| crystal | space group | system | theory | remark | result | lab value |
|---|---|---|---|---|---|---|
| ZnGaInO4 | #160 | +2.4% biaxial strain parallel to (0001) | PBE | - | energy relative to the unstrained structure 9.933 meV per atom; mean biaxial stress (tension positive) 5.219 GPa | - |
| Ti3WSi4 | #25 | uniaxial [001] strain of -4.5% | TPSS | - | D(E) averaged from about 0.2 eV below to about 0.2 eV above EF 0.542 states/eV per atom | - |
| ordered Mg0.4Zn0.6O | #44 | uniaxial [100] strain of -3% | PBE | doubtful | hole effective mass (harmonic mean over directions) 0.775 m_e | - |
| MoSnS4 | #11 | -1% biaxial strain parallel to (001) | vdW-DF-C09 | - | theoretical energy band gap 0.00 eV | - |
| Pt3PdTe4 | #8 | - | PBE+D3(BJ) | - | minimum first-shell distance around Pd 2.612 Å; maximum first-shell Pd–neighbour separation r_max 2.713 Å | - |
| TiSnBa2O6 | #225 | - | r2SCAN | doubtful | hole effective mass (harmonic mean over directions) 1.091 m_e | - |
| ordered Ge0.5Sn0.5SSe | #156 | - | r2SCAN+D3(BJ) | - | hole effective mass (harmonic mean over directions) 0.484 m_e | - |
| MnFe2Ni9 | P-3m1 | +0.75% biaxial strain in the (0001) plane | PBEsol | - | strain perpendicular to the (0001) plane -0.419 % | - |
| LiAgSe | #123 | - | PBEsol | - | volumetric mass density 4.669 g/cc; mean NN distance 2.514 Å; lattice constant a 3.756 Å; lattice parameter c 4.886 Å; mean distance d_avg of the 2 nearest atoms from the Ag site 2.443 Å | - |
| In2ZnSe4 | #227 | - | PBE+D4 | - | average volume per atom 25.1 Å^3/atom | In2ZnSe4 (I-4): volume = 26.60 Å³/atom (diffraction) |
| Ni2Co3Fe5 | #123 | - | PBE | - | magnetic moment 1.97 μB/atom | - |
| 2H-GaCuO2 | - | - | PBE | - | average volume per atom 11.4 Å^3/atom | GaCuO2 (R-3m): volume = 11.32 Å³/atom (diffraction) |
| ordered In0.75Al0.25As | #47 | in the In3AlSb4 lattice | PBEsol | - | D(E) averaged from about 0.2 eV below to about 0.2 eV above EF 0.425 states/eV per atom | - |
| Mn2Fe2PtNi5 | P4mm | +0.5% uniaxial strain along [001] | PBE | - | D(E) averaged from about 0.2 eV below to about 0.2 eV above EF 1.013 states/eV per atom; spin polarization ratio near the Fermi energy -41.19 %; maximum local spin moment 3.345 μB; energy relative to the unstrained structure 0.118 meV per atom; uniaxial stress (tension positive) 0.451 GPa | - |
| beta-Li3PO4 | #31 | - | RPBE | - | heat of formation -2.24 eV atom⁻¹ | formation enthalpy = -2096 kJ/mol, or -2.715 eV/atom (powder, 298.15 K, evaluated thermochemical data) |
| PdSeS | #14 | +0.5% biaxial strain parallel to (001) | rev-vdW-DF2 | - | theoretical energy band gap 0.00 eV | unstrained PdSeS (alloy, Pbca): band gap = 0.65 eV |
| ordered In0.5Ga0.5N | #166 | - | PBE | - | average volume per atom 11.4 Å^3/atom | - |
| InAl3O6 | Cm | - | PBE | doubtful | hole effective mass (harmonic mean over directions) 2.931 m_e | - |
| ordered Hg0.5Zn0.5S0.5Te0.5 | #160 | - | PET-MAD-S 1.6 (machine-learned potential) | - | elastic stiffness constant C44 15.47 GPa; νH 0.330; speed of sound (longitudinal, polycrystalline) 3.420 km s⁻¹; polycrystalline shear wave velocity 1.722 km s⁻¹; θD^el 191.1 K | - |
| Bi2Au4Ba | #166 | +2% biaxial strain parallel to (0001) | LDA (VWN) | - | D(E) averaged from about 0.2 eV below to about 0.2 eV above EF 0.363 states/eV per atom | - |
| GaBNP | #156 | in the AlBNP lattice | PBE | - | theoretical energy band gap 0.55 eV | - |
| Sn2ZrBa3O9 | #123 | - | rigid-ion Morse (force field) | - | elastic stiffness constant C44 91.97 GPa; νH 0.251; speed of sound (longitudinal, polycrystalline) 6.534 km s⁻¹; polycrystalline shear wave velocity 3.767 km s⁻¹; θD^el 513.0 K | - |
| Cu2HfSc | #123 | uniaxial [100] strain of -0.5% | PBEsol | - | D(E) averaged from about 0.2 eV below to about 0.2 eV above EF 1.117 states/eV per atom; energy relative to the unstrained structure 0.037 meV per atom; uniaxial stress (tension positive) -0.202 GPa | - |
| Al2SbBi | #6 | - | PBEsol | - | energy relative to the Pm ordering with 44% unlike pairs -0.088 meV per atom | - |
| ZnMgPI | #156 | under 4 GPa pressure | r2SCAN | - | hole effective mass (harmonic mean over directions) 0.614 m_e | - |
| NaLiIr2O4 | P2/m | +1.2% biaxial strain in the (010) plane | SevenNet-0 (machine-learned potential) | - | energy relative to the unstrained structure 1.101 meV per atom; mean biaxial stress (tension positive) 1.254 GPa | - |
| KLaRu2O6 | I-42m | -0.75% biaxial strain in the (001) plane | r2SCAN | - | average volume per atom 12.0 Å^3/atom | - |
| Ni2PtFe | #25 | -4.5% biaxial strain parallel to (001) | SevenNet-0 (machine-learned potential) | - | average volume per atom 12.1 Å^3/atom | - |
| NiHfGe2Si2 | #5 | under 5 GPa pressure | PET-OMat-S (machine-learned potential) | - | average volume per atom 15.0 Å^3/atom | - |
| SnAu2Ag | #25 | uniaxial [010] strain of +3.6% | r2SCAN+rVV10 | - | D(E) averaged from about 0.2 eV below to about 0.2 eV above EF 0.272 states/eV per atom | - |
| ordered Zr0.5Ti0.5WSi2 | #6 | - | MACE-MPA-0 (machine-learned potential) | doubtful: it relaxed to a cell whose proportions differ from the given one's by over 8% | polycrystalline shear modulus in the Voigt-Reuss-Hill approximation 62.31 GPa; Hill-averaged Young's modulus 165.6 GPa | - |
| NiCo2Fe2 | #160 | - | MEAM (force field) | - | lowest optical-branch frequency at the BZ center (negative for an imaginary mode) 76.36 cm⁻¹ | - |